First-principles data

Task: estimate the PET-OMAD-S+D3(BJ) (machine-learned potential) result for Al<sub>2</sub>GaInSb<sub>4</sub> in P-4m2.
Answer: second-order elastic constant C<sub>44</sub> 33.24 GPa

Q: What does CHGNet 0.3.0 (machine-learned potential) give for SnZnCu<sub>2</sub>S<sub>4</sub> in I-4 (-1% (001) biaxial strain)?
A: The cell volume per atom is 20.3 Å^3/atom.
When unstrained SnZnCu2S4 (I-4) is measured, the volume is 20.02 Å³/atom (293 K, diffraction).

Q: What does MACE-MPA-0 (machine-learned potential) give for SiGe in P21/m (remark: without LO-TO splitting)?
A: The top zone-centre optical mode is 411 cm-1.
Experiment gives Si0.5Ge0.5 (diamond-type random alloy, Fd-3m) a highest zone-centre phonon of 490 cm⁻¹ (film, 300 K, Raman scattering).

Task: estimate the PET-OMAD-S (machine-learned potential) result for α-cristobalite SiO2 in P41212.
Answer: cell volume per atom 14.9 Å^3/atom
In the lab, SiO2 (P41212) shows a volume of 14.36 Å³/atom (301 K, diffraction).

Q: What does PBE+D3(BJ) give for NaHgAs in P4/nmm?
A: The wavenumber of the lowest-lying optical phonon at the Brillouin zone centre (negative if imaginary) is -37.95 cm-1.

Task: estimate the optB88-vdW result for Zn<sub>5</sub>HgS<sub>5</sub>Te in P3m1.
Answer: calculated band gap E<sub>g</sub> 0.00 eV

Task: estimate the PBE result for RbCsBr<sub>8</sub> in Pc (remark: doubtful).
Answer: CBM effective mass 4.58 m_0

Q: What does HSEsol give for RhRu<sub>3</sub>N in Pm-3m?
A: The calculated band gap E<sub>g</sub> is 0.00 eV.

Q: What does HSE06@PBE give for a two-dimensional structure of MoWTe<sub>4</sub>?
A: The conduction band minimum below the vacuum level is 3.20 eV.

Q: What does r2SCAN give for AgCr<sub>2</sub>O<sub>4</sub> in Fd-3m?
A: The magnetization M is 0.71 μB per atom.

Task: estimate the mBJ result for LiScH<sub>2</sub>F<sub>2</sub> in R3m (remark: doubtful).
Answer: CBM effective mass 3.51 m_0

Q: What does PBEsol give for Fe<sub>3</sub>Mn in P-6m2?
A: The crystal density is 9.314 g/cm^3, the average distance from each atom to its closest neighbor is 2.384 Å, the lattice parameter along the a axis is 2.436 Å, the cell parameter along the c axis is 7.715 Å and the shortest interatomic distance involving Fe is 2.382 Å.

Q: What does PET-OMat-S (machine-learned potential) give for ZnCd<sub>3</sub>Te<sub>2</sub>Se<sub>2</sub> in Cmm2 (+0.5% (010) biaxial strain)?
A: The strain energy E<sub>s</sub> is 0.352 meV per atom and the average in-plane stress (σ<sub>xx</sub> + σ<sub>yy</sub>)/2 (tensile > 0) is 0.357 GPa.

Task: estimate the PET-OMAD-S (machine-learned potential) result for MoZr<sub>2</sub>N<sub>3</sub> in P-3m1.
Answer: second-order elastic constant C<sub>44</sub> 175.8 GPa, isotropic Poisson ratio (VRH) 0.364, polycrystalline P-wave velocity 6.821 km/s, shear sound speed (polycrystalline) 3.158 km/s and θ<sub>D</sub> from elastic constants 474.9 K

Task: estimate the PBEsol result for AlAg<sub>2</sub>Co in P3m1 (uniaxial [11-20] strain of +1.5%).
Answer: calculated band gap E<sub>g</sub> 0.00 eV

Q: What does PW91 give for TiLiO<sub>2</sub> in R-3m?
A: The DOS within ~0.2 eV of E<sub>F</sub> is 0.530 states/eV per atom and the Fermi-surface average of v<sub>F</sub> is 2.881 10⁵ m/s.

Q: What does PET-OMat-S (machine-learned potential) give for Co<sub>7</sub>Ta<sub>3</sub>W<sub>3</sub> in R3m?
A: The cell volume per atom is 13.2 Å^3/atom.

Task: estimate the SevenNet-l3i5 (machine-learned potential) result for Al<sub>3</sub>InO<sub>6</sub> in Cm.
Answer: wavenumber of the lowest-lying optical phonon at the Brillouin zone centre (negative if imaginary) 80.70 cm-1

Task: estimate the PBE result for NbTaN<sub>2</sub> in P4/mmm.
Answer: cell volume per atom 10.8 Å^3/atom

Q: What does r2SCAN give for ZnMgO<sub>2</sub> in R3m?
A: The cell volume per atom is 11.8 Å^3/atom.

Task: estimate the PBE result for BAlP<sub>2</sub> in R3m.
Answer: crystal density 2.557 g/cm^3, average distance from each atom to its closest neighbor 2.090 Å, lattice parameter along the a axis 3.537 Å, cell parameter along the c axis 17.93 Å and mean bond length between the B site and its 4 nearest neighbours 2.094 Å

Task: estimate the PBEsol result for Sn3Si3N8 in Pm (+1.2% biaxial strain in the (010) plane).
Answer: CBM effective mass 0.28 m_0

Q: What does PET-OMat-S (machine-learned potential) give for Na6Cr2O8BrCl in P4mm?
A: The G<sub>H</sub> is 17.57 GPa, the Young's modulus (Voigt–Reuss–Hill average) is 44.41 GPa, the second-order elastic constant C<sub>11</sub> is 60.35 GPa, the second-order elastic constant C<sub>12</sub> is 18.70 GPa, the second-order elastic constant C<sub>13</sub> is 16.03 GPa and the second-order elastic constant C<sub>33</sub> is 59.80 GPa.

Q: What does EAM (force field) give for Fe2PtNi in Cmmm?
A: The G<sub>H</sub> is 49.33 GPa, the Young's modulus (Voigt–Reuss–Hill average) is 135.1 GPa, the isotropic Poisson ratio (VRH) is 0.369, the polycrystalline P-wave velocity is 4.301 km/s, the shear sound speed (polycrystalline) is 1.959 km/s and the θ<sub>D</sub> from elastic constants is 288.8 K.